Simulation summary

According to HSE06, ZrPd5In4 (space group P4/mmm) has a calculated E_gap of 0.00 eV.
According to HISS+SOC, the (110) surface of Pb2Sn2S3Se (space group P4mm) (11.7 Å film) has a calculated Eg (direct) of 1.742 eV.
According to HSE06, the (010) surface of In4AlP2Sb3 (space group Cm) (8.7 Å film) has a calculated E_gap of 1.57 eV.
According to HSE06, the point defect Hf(Ta) in Ta2WMo2Si3 (space group C2/c) (1 in every 8 substituted) has a ΔE_sub of -0.08 eV.
At the HSE06 level, a (100) film of YMnPdSi2 (about 8 Å thick, with Re for the outermost Mn) shows a calculated E_gap of 0.00 eV.
At the AM05 level, AgAl (space group P6_3/m) (remark: doubtful) shows a DOS near EF (about ±0.4 eV) of 0.194 states/eV per atom.
According to r2SCAN, the point defect Pd(Ru) (site 3 of 4) in Ti2NbRu3 (space group P4/mmm) (dopant: Pd, 4.17%) (remark: doubtful: the cells may differ in a second way, such as a distortion that only some of them made, so their differences needn't come from the stated change) has a DOS near EF (about ±0.4 eV) of 0.606 states/eV per atom.
According to SCAN+rVV10, AgAlO2 (space group P6_3/mmc) has a calculated largest spacing between adjacent energy levels near the Fermi level of 1.824 eV and a calculated E_LUMO − E_HOMO of 1.824 eV. As measured, AgAlO2 (Pna21) has a band gap of 2.83 eV.